{"formula": "AlAs3GaIn(11-20) surface", "sg": "P3m1", "case": "slab thickness = 8.3 Å", "xc": "r2SCAN+D3(BJ)", "ionisation energy [eV]": 5.4}
{"formula": "Ge5Sn", "sg": "Imm2", "xc": "PBEsol", "volume per atom [Å^3/atom]": 25}
{"formula": "brookite O2Ti(0 1 0) surface", "case": "slab thickness = 13.8 Å", "xc": "PBEsol", "mean NN distance [Å]": 1.867, "distance between the top and bottom atomic planes of the slab [Å]": 13.39, "minimum nearest-neighbour distance [Å]": 1.785}
{"formula": "O3TlV(0 1 0) surface", "sg": "Pbcm", "case": "slab thickness = 21.9 Å", "xc": "PBEsol", "ionisation energy [eV]": 6.9}
{"formula": "O2Si(1 1 0) surface", "sg": "C2221", "case": "slab thickness = 4.3 Å", "xc": "LDA", "electron affinity (EA) [eV]": 3.1, "lab value": "O2Si (phase not stated): electron affinity = 0.9 eV"}
{"formula": "K2AlInTe4", "sg": "I-42m", "xc": "GW (G₀W₀@PBE)", "calculated electronic band gap [eV]": 2.2}
{"formula": "O3Y2", "sg": "R-3c", "xc": "PBE", "elastic constant C44 [GPa]": 64.01, "ν (Hill average)": 0.301, "longitudinal sound velocity vl (polycrystalline) [km s⁻¹]": 6.614, "transverse sound velocity vt of the polycrystalline aggregate [km s⁻¹]": 3.526, "θD^el [K]": 478.0, "lab value": "O3Y2 (Ia-3): Poisson's ratio = 0.3 (polycrystal, 99.99% dense, ultrasonic pulse-echo), transverse speed of sound = 3.712 km/s (polycrystal, 99.7% dense, ultrasonic), Debye temperature = 451 K; O3Y2 (cubic, Ia-3): longitudinal speed of sound = 6.66 km/s (polycrystal, 298 K, resonance)"}
{"formula": "barium monoferrite (BaFe2S4)", "case": "neutral iron vacancy, 28-atom supercell", "xc": "PBE", "average outward relaxation of the first-neighbor shell around the defect [Å]": -0.065, "largest displacement magnitude among host-lattice atoms [Å]": 0.336}
{"formula": "CGe3Si4", "sg": "P3m1", "xc": "PBE", "E_form [eV/atom]": 0.3}
{"formula": "HfO4Zn2", "sg": "Fd-3m", "xc": "PBEsol", "shear modulus (VRH average) [GPa]": 47.44, "VRH Young's modulus [GPa]": 130.4, "elastic constant C11 [GPa]": 208.4, "elastic constant C12 [GPa]": 154.6, "elastic constant C44 [GPa]": 69.35, "maximum zone-centre vibrational frequency of the computational cell [cm-1]": 759.7}
{"formula": "As2Ca3Hg3P", "sg": "P-62m", "xc": "PBE+D3", "remark": "doubtful: it includes the strain energy of another functional's geometry", "E_form [eV/atom]": -0.6}
{"formula": "PtAgCu2", "sg": "Pmm2", "xc": "LDA", "calculated electronic band gap [eV]": 0.0}
{"formula": "SSeZr", "sg": "R3m", "case": "two-dimensional crystal, layer count 1", "xc": "PBE+D3(BJ)", "calculated electronic band gap [eV]": 0.9, "lab value": "bulk SSeZr (alloy, P-3m1): band gap = 1.32 eV (optical absorption)"}
{"formula": "AsGeSe", "case": "gallium incorporated on the germanium sublattice (site 1 of 2) in a sheet, 25% Ga doping", "xc": "PBEsol", "remark": "doubtful", "net μ_spin per cell [μB]": 0.474, "maximum spin magnetic moment on a single atom [μB]": 0.037}
{"formula": "IrPdPt2Si4", "sg": "Pm", "case": "indium incorporated on the silicon sublattice (site 3 of 4), 1 in every 16 substituted", "xc": "PBEsol", "unit-cell parameter a [Å]": 5.511, "unit-cell edge length b [Å]": 3.559, "cell parameter along the c axis [Å]": 6.043, "mean dopant-site bond length (CN = 8) [Å]": 2.714, "relative variation of the volume per atom [%]": 1.710}
{"formula": "PtNiSi2", "sg": "Pmc21", "xc": "PBEsol", "remark": "doubtful: it includes the strain energy of another functional's geometry", "E_form [eV/atom]": -0.6}
{"formula": "AlGaInP3(0 1 0) surface", "sg": "Cm", "case": "slab thickness = 7.9 Å", "xc": "PBEsol", "electron affinity (EA) [eV]": 4.2}
{"formula": "rhombohedral O3V2(0001) surface", "case": "slab thickness = 4.7 Å", "xc": "optB88-vdW", "density of states N(E) averaged over approximately EF ± 0.2 eV [states/eV per atom]": 0.655, "spin polarisation in the vicinity of the Fermi level [%]": 87.59, "maximum spin magnetic moment on a single atom [μB]": 2.126}
{"formula": "PbSe4Sn3", "sg": "Pm-3m", "xc": "LDA", "mixing energy relative to PbSe and SnSe in the Fm-3m structure [meV/atom]": 2.889}
{"formula": "Al3Pt2", "sg": "P-3m1", "case": "neutral platinum vacancy, 30-atom supercell", "xc": "PBEsol", "average outward relaxation of the first-neighbor shell around the defect [Å]": -0.018, "largest displacement magnitude among host-lattice atoms [Å]": 0.091}
{"formula": "Br2ClIn4N3", "sg": "Cm", "xc": "PBEsol", "remark": "doubtful: the cell and its end members may not have kept one structure", "mixing energy relative to In4N3Cl3 and In4N3Br3 in the Cm structure [meV/atom]": -0.301}
{"formula": "Hg2K3Sb3Zn", "sg": "R32", "xc": "PET-OMat-S (machine-learned potential)", "bulk modulus K [GPa]": 21}
{"formula": "Au2P3", "sg": "C2/m", "case": "Ag substituting for Au (2-fold site), 1 in 12", "xc": "PBE", "remark": "doubtful", "mean dopant-site bond length (CN = 2) [Å]": 2.415}
{"formula": "ordered Mg0.5Zn0.5O", "sg": "P3m1", "case": "neutral zinc on the magnesium site, 36-atom supercell", "xc": "PBE", "average outward relaxation of the first-neighbor shell around the defect [Å]": 0.015, "largest displacement magnitude among host-lattice atoms [Å]": 0.026}
{"formula": "NNaSn(11-20) surface", "sg": "P63mc", "case": "slab thickness = 8.3 Å", "xc": "PBEsol", "mean NN distance [Å]": 2.188, "distance between the top and bottom atomic planes of the slab [Å]": 7.785, "minimum nearest-neighbour distance [Å]": 2.009}
{"formula": "M'-O4TaY", "case": "neutral tantalum vacancy, 24-atom supercell", "xc": "WC", "remark": "doubtful", "net μ_spin per cell [μB]": 5}
{"formula": "ordered Hf0.8Ti0.2C(1 0 0) surface", "sg": "C2/m", "case": "slab thickness = 4.6 Å", "xc": "PBE", "density of states N(E) averaged over approximately EF ± 0.2 eV [states/eV per atom]": 0.777}
{"formula": "FeB", "case": "(001) film, about 7 Å thick, with Ga for the outermost B", "xc": "RPBE", "density of states N(E) averaged over approximately EF ± 0.2 eV [states/eV per atom]": 0.649, "spin polarisation in the vicinity of the Fermi level [%]": -29.72, "maximum spin magnetic moment on a single atom [μB]": 1.738}
{"formula": "wurtzite ZnO", "sg": "P63mc", "case": "(10-10) surface, 14.2 Å film", "xc": "PBE", "ionisation energy [eV]": 5.8, "lab value": "ionisation energy = 8 eV ((10-10) face)"}
{"formula": "FeLaSi", "sg": "P4/nmm", "xc": "r2SCAN", "calculated electronic band gap [eV]": 0.0}
{"formula": "L12 CdPt3(1 1 1) surface", "case": "slab thickness = 4.6 Å", "xc": "PBEsol", "electron work function [eV]": 5.1}
{"formula": "cubic O3W", "xc": "PBE", "calculated largest energy gap near the Fermi level [eV]": 0.516, "calculated occupied-unoccupied gap [eV]": 0.516, "lab value": "O3W (phase not stated): band gap = 2.8 eV (orthorhombic)"}